Computed values

When In5P4Sb [I-4m2] is calculated with PET-OMat-S (machine-learned potential), the Voigt–Reuss–Hill shear modulus is 26.46 GPa, the Hill-averaged Young's modulus is 67.89 GPa, the elastic stiffness coefficient c11 is 93.29 GPa, the elastic stiffness coefficient c12 is 23.14 GPa, the elastic stiffness coefficient c13 is 40.31 GPa and the elastic stiffness coefficient c33 is 74.71 GPa. When the (110) surface plane of B1 calcium telluride (4.5 Å film) is calculated with PBE+D3(BJ), the electron affinity is 2.52 eV. When CaTe (Fm-3m) is measured, the electron affinity is 3.53 eV (temperature dependence of conductivity and thermionic emission). When a free-standing 2D crystal of GeBiSbTe4 [No. 160] (2 layers) is calculated with PET-OMat-S (machine-learned potential) (remark: doubtful: it includes the strain energy of another functional's geometry), the cleavage energy is 0.07 J/m^2. We ran GGA-PBE on InAlO3 [No. 8] and found that its ΔH_f is -2.12 eV per atom.